{"compound": "beta-BiKSe2", "method": "MS2", "cell length a [Å]": 4.256, "cell parameter along the c axis [Å]": 23.050, "experimental value": "a = 4.264, c = 23.029 Å (298 K, diffraction)"}
{"compound": "EuGa2Se4", "space_group": "Fddd", "method": "GGA-PBE", "site-resolved spin magnetic moment of Eu [μ_B]": 6.84}
{"compound": "antimony telluroiodide", "space_group": "#12", "method": "BLYP", "remark": "it relaxed far from the starting structure", "volume [Å^3/atom]": 71.8, "experimental value": "volume = 34.63 Å³/atom (diffraction)"}
{"compound": "santarosaite (copper metaborate)", "method": "LDA", "volume [Å^3/atom]": 8.6, "experimental value": "volume = 8.82 Å³/atom (diffraction)"}
{"compound": "B1 hafnium carbide", "method": "LAK", "heat of formation [eV/atom]": -0.96, "experimental value": "formation enthalpy = -52.3 kcal/mol, or -1.13 eV/atom (298 K)"}
{"compound": "hexagonal MnPtGa", "space_group": "P63/mmc", "method": "rev-vdW-DF2", "heat of formation [eV/atom]": -0.41}
{"compound": "monazite-(Nd) (neodymium phosphate)", "method": "B3LYP", "remark": "of the electrons alone, at long wavelengths", "refractive index": 1.77, "Δn": 0.0657, "experimental value": "refractive index = 1.795 (monazite, at 589 nm, middle principal value, natural mineral)"}
{"compound": "magnesium indium sulfide", "space_group": "#74", "method": "BEEF-vdW", "volume [Å^3/atom]": 23.1, "experimental value": "MgIn2S4 (Fd-3m): volume = 21.80 Å³/atom (diffraction)"}
{"compound": "copper oxysulfate", "space_group": "#12", "method": "r2SCAN0", "cell length a [Å]": 9.353, "b [Å]": 6.269, "cell parameter along the c axis [Å]": 7.625, "β angle [°]": 122.32, "experimental value": "a = 9.37, b = 6.319, c = 7.639 Å (on the paper's own axes)"}
{"compound": "chalcopyrite AgFeSe2", "space_group": "#122", "method": "revPBE", "cell length a [Å]": 5.984, "cell parameter along the c axis [Å]": 11.170}
{"compound": "manganese phosphorus triselenide", "space_group": "#148", "system": "after r2SCAN+rVV10 structural relaxation", "method": "r2SCANh", "calculated direct gap Eg^dir [eV]": 2.40, "experimental value": "band gap = 2.27 eV (rhombohedral van der Waals layered, optical absorption)"}
{"compound": "B1 gadolinium nitride", "method": "AM05", "heat of formation [eV/atom]": -1.60, "experimental value": "formation enthalpy = -331 kJ/mol (rock salt)"}
{"compound": "stannite-type copper cobalt tin sulfide", "method": "BLYP", "heat of formation [eV/atom]": -0.36}
{"compound": "calcite-type FeBO3", "space_group": "R-3c", "method": "HSEsol", "volume [Å^3/atom]": 8.7, "experimental value": "volume = 8.95 Å³/atom (diffraction)"}
{"compound": "B1 niobium carbide", "method": "BLYP", "remark": "the same as without the splitting, since it is a metal in BLYP", "highest Γ-point phonon frequency including LO-TO splitting [cm^-1]": 473}
{"compound": "gallium arsenide", "method": "MS2", "volume [Å^3/atom]": 22.6, "experimental value": "volume = 22.59 Å³/atom (diffraction)"}
{"compound": "cesium silver bismuth bromide double perovskite", "method": "PBE0", "calculated band gap Eg [eV]": 2.82, "experimental value": "band gap = 2.19 eV (elpasolite (double perovskite), powder, indirect)"}
{"compound": "bcc tantalum", "method": "revTPSS", "magnetic moment per atom [μB/atom]": 0.00}
{"compound": "1T-zirconium disulfide", "space_group": "#164", "method": "PBE+D3", "heat of formation [eV/atom]": -1.59, "experimental value": "formation enthalpy = -577.39 kJ/mol (α, 298 K)"}
{"compound": "KBOC", "space_group": "#160", "method": "GGA-PBEsol", "volume [Å^3/atom]": 13.0, "experimental value": "volume = 12.99 Å³/atom (296 K, diffraction)"}
{"compound": "Ag2KPS4", "space_group": "#121", "method": "optB88-vdW", "heat of formation [eV/atom]": -0.53}
{"compound": "β-manganese sulfide", "method": "HSE06+D3", "highest Γ-point phonon frequency including LO-TO splitting [cm^-1]": 361, "long-wavelength LO phonon frequency ωLO [cm^-1]": 361}
{"compound": "LaPt", "space_group": "#63", "method": "LDA", "volume [Å^3/atom]": 23.7}
{"compound": "AsCeRh", "space_group": "#62", "method": "SCAN", "heat of formation [eV/atom]": -1.26}
{"compound": "EuGeKS4", "space_group": "#4", "method": "RPBE", "remark": "without LO-TO splitting", "highest phonon wavenumber at q = 0 (without LO–TO splitting) [cm^-1]": 377}
{"compound": "zircon-type holmium orthovanadate", "method": "MS2", "cell length a [Å]": 7.077, "cell parameter along the c axis [Å]": 6.236, "experimental value": "a = 7.06, c = 6.25 Å (diffraction)"}
{"compound": "orthorhombic gadolinium orthoferrite", "method": "r2SCAN+rVV10", "remark": "without LO-TO splitting", "highest phonon wavenumber at q = 0 (without LO–TO splitting) [cm^-1]": 634, "experimental value": "highest zone-centre phonon = 640.5 cm⁻¹ (powder, 80 K, Raman)"}
{"compound": "O'3-NaNiO2", "space_group": "C2/m", "method": "HSE06+D3", "calculated band gap Eg [eV]": 2.46}
{"compound": "fluorite-type SrCl2", "space_group": "Fm-3m", "method": "rVV10", "heat of formation [eV/atom]": -2.75, "experimental value": "formation enthalpy = -828.9 kJ/mol (cubic, 298 K)"}
{"compound": "rhombohedral titanium trifluoride", "space_group": "#167", "method": "rVV10", "volume [Å^3/atom]": 15.2, "experimental value": "volume = 14.53 Å³/atom (diffraction)"}
{"compound": "chalcopyrite zinc silicon arsenide", "method": "RPBE", "high-frequency relative permittivity": 13.1, "experimental value": "electronic permittivity = 10.475 (along c)"}
{"compound": "K3B6O10Br", "space_group": "R3m", "method": "r2SCANh", "calculated band gap Eg [eV]": 6.67}